Formula & Symmetry & System & observed & Functional & Remark & Computed band gap [eV] \\
\hline
BiInO$_{3}$ & P6$_{3}$/mmc, no. 194 & - & - & evGW0@PBEsol & - & 1.89 \\
LaCoSi$_{3}$ & I4mm, no. 107 & - & - & GGA-PBEsol & - & 0.00 \\
NbTaGa & P6$_{3}$/mmc, no. 194 & - & - & HSE & - & 0.00 \\
AgLaPdPtAl$_{2}$ & P2/c, no. 13 & superlattice period 2 + 2 & - & r²SCAN & - & 0.00 \\
ordered Zr$_{0.5}$Ti$_{0.5}$O$_{2}$ & Pmma, no. 51 & superlattice period 2 + 2 & Zr0.5Ti0.5O2 (alloy, Pbcn): band gap = 3.65 eV (diffuse reflectance at room temperature) & DD-RSH-CAM+SOC & - & 4.44 \\
CrCu$_{3}$ & Pm$\bar{3}$m, no. 221 & - & - & PBEsol+DMFT & not the ground state & 0.00 \\
Ga$_{2}$In$_{2}$PAs$_{3}$ & Pmm2, no. 25 & - & - & HSE & - & 0.84 \\
ZnPbBi2 & P4/mmm & - & - & HSE & - & 0.00 \\
PdSn4 & Ccce & - & - & r²SCAN & - & 0.00 \\
MnS2 & P-3m1 & - & MnS2 (Pa-3): band gap = 2.0 eV (approximate value quoted from Zhou et al.) & r2SCAN+rVV10 & - & 0.15 \\
LaNiSnN & P4/nmm, no. 129 & - & - & HSE & - & 0.00 \\
SnZnS$_{2}$ & - & ultrathin sheet, 2L, θ = 180°, S-over-hollow registry & - & TASK & - & 0.00 \\